In₂SSe (space group P3m1), 2D sheet, thickness 1 layer by PBE+D3(BJ) → theoretical bandgap 1.7 eV
MoW(001) surface (space group Imma), film 13.5 angstroms in thickness by DFT (r2SCAN) → theoretical bandgap 0.0 eV
ScAlO₃ (scandium aluminate) (space group R3c) by hybrid DFT (HSE06) → theoretical bandgap 6.7 eV
half-Heusler yttrium platinum antimonide(110) surface, film 9.2 angstroms in thickness by hybrid DFT (HSE06) → theoretical bandgap 0.2 eV; vs observed: bulk YPtSb (F-43m): band gap = 0.16 eV (high-temperature resistivity)
BiSbSeTe2 (space group R3m) by HSE06@PBE (remark: doubtful: the gap is so narrow that the bands may be crossed or inverted) → theoretical bandgap 0.0 eV
GeC (germanium carbide) (space group P-6m2), 2D sheet, 3 ML by DFT-PBEsol → theoretical bandgap 1.5 eV
Cd₂O₆SiSn (space group R3) by HSE06@PBE → theoretical bandgap 2.2 eV
As₂Mn₂Sr (space group P-3m1) by DFT-PBEsol (remark: not the ground state) → theoretical bandgap 0.0 eV